orthorhombic ScInGe (Cmcm) by PET-OMat-S (machine-learned potential) -> compression modulus 70 GPa
orthorhombic Ag2GeS3 (Cmc21) by optB86b-vdW -> theoretical energy gap 0.61 eV; vs measured: band gap 2.04 eV (powder, UV-vis diffuse reflectance)
monoclinic Sn3Ge7Si2 (Cm), (010) biaxial strain, ε = +2% by PET-OMat-S (machine-learned potential) -> cell volume per atom 26.9 Å^3/atom
Ni2AuCuIn2 (P-6m2) by PBEsol (remark: without LO-TO splitting) -> highest Γ-point phonon frequency 221 cm⁻¹
orthorhombic Ag2HgSiS4 (Pmn21) by WC -> me* 0.15 m₀
orthorhombic nickel selenite (NiSeO3) (Pnma), -4.5% biaxial strain in (001), no Poisson relaxation by PBEsol (remark: not the ground state; doubtful) -> harmonic mean of the directional hole effective masses 1.681 m₀
rhombohedral CrSiSe3 (R-3) by mBJ -> maximum site-projected spin moment 2.842 μB
C8H4As2 (P21/c) by optB88-vdW -> me* 1.24 m₀